tetragonal Pt₄Ta₃Nb (I4/mmm, #139) was studied in r2SCAN (remark: without LO-TO splitting), where its highest zone-center phonon frequency equals 233 cm⁻¹. trigonal Al₆P₃As₂Sb (P3m1, #156) was studied in HSE06, where its mean electron effective mass equals 0.36 electron masses. triclinic CdHgIn₂F₁₀ (P1̄, #2) was studied in SevenNet-0 (machine-learned potential), where its volume equals 17 Å³ per atom. Within LDA, Sb2S3 (P-1) is found to have a volume of 26 Å³ per atom. Experimentally, Sb2S3 (Pnma) has a volume of 24.37 Å³/atom (diffraction). monoclinic Rb₂Li₂PtO₄ (C2/m, #12) was studied in HSE06, where its calculated smallest direct gap equals 3.048 eV. monoclinic GaCl₂I (C2/m, #12) (under 4.5 GPa pressure) was studied in PET-OMat-S+D3(BJ) (machine-learned potential) (remark: without LO-TO splitting), where its highest zone-center phonon frequency equals 412 cm⁻¹. tetragonal LiAg₂NbS₄ (P4̄2m, #111) was studied in HSE06, where its formation energy equals -0.8 eV per atom. orthorhombic Pd₄AuCuSn₂ (Amm2, #38) was studied in LDA, where its formation energy equals -0.4 eV per atom. Within PBEsol, hexagonal RuSi₂Al₆ (P6̄2m, #189) is found to have an elastic constant C33 of 153.7 GPa, an elastic constant C44 of 54.25 GPa, a Poisson's ratio (Hill average) of 0.267, a longitudinal speed of sound in a polycrystal of 7.041 km/s, a transverse speed of sound in a polycrystal of 3.971 km/s and an elastic Debye temperature of 524.9 K. Sr2Au2AsP (Amm2) was studied in LDA (remark: doubtful: it includes the strain energy of another functional's geometry), where its energy of mixing from SrAuP and SrAuAs in the Cmc21 structure equals 1.507 meV/atom. tetragonal Ag₂HgSnS₄ (I4̄2m, #121) was studied in PBEsol, where its formation energy equals -0.2 eV per atom. TiRh4 (I4/m) was studied in LDA (remark: doubtful: it includes the strain energy of another functional's geometry), where its formation energy equals -0.4 eV per atom. trigonal HfSn₃SSe₇ (P3m1, #156) was studied in SCAN, where its calculated smallest direct gap equals 1.248 eV. Within r2SCAN+rVV10, cubic Ru₃Pt (Pm3̄m, #221) is found to have a formation energy of 0.1 eV per atom. Within LDA+U, rhombohedral Mg₂Zn₃S₅ (R3m, #160) is found to have a calculated smallest direct gap of 2.402 eV. Within PET-OMat-S (machine-learned potential), chalcopyrite CuGaS₂ (I4̄2d, #122) is found to have a lowest optical phonon at the zone centre (negative if imaginary) of 75.89 cm⁻¹. cuprite (Cu₂O) (+1.5% (111) biaxial strain) was studied in SCAN+rVV10, where its calculated band gap equals 0.8 eV. Experimentally, unstrained Cu2O (cuprite, Pn-3m) has a band gap of 2.17 eV (single crystal, 1.2 K, optical absorption). Within LDA, trigonal Ta₄Nb₂C₃ (P3m1, #156) is found to have a formation energy of -0.6 eV per atom. hexagonal CrAs₂ (P6̄m2, #187) was studied in MACE-MPA-0 (machine-learned potential) (remark: doubtful: it relaxed to a cell whose proportions differ from the given one's by over 8%), where its lowest optical phonon at the zone centre (negative if imaginary) equals 106.9 cm⁻¹. Within vdW-DF-cx, 2H-MoTe₂ (+1.2% [112̄0]/[0001] shear strain) is found to have an energy relative to the unstrained cell of 0.301 meV/atom and a shear stress of 0.255 GPa. rhombohedral Zr₃TeSe₂ (R32, #155) was studied in RPA@r2SCAN, where its energy of mixing from ZrTe and ZrSe in the P-6m2 structure equals 49.84 meV/atom. Within r2SCAN, L10 VPt (under uniaxial strain of -1% in the [001] direction) is found to have a mean transverse strain of 0.237 %. InAl2P2Bi (Cm) was studied in LDA, where its mean electron effective mass equals 0.08 electron masses. Within TPSS, cubic Ba₂SnSbO₆ (Fm3̄m, #225) is found to have a calculated band gap of 0.0 eV.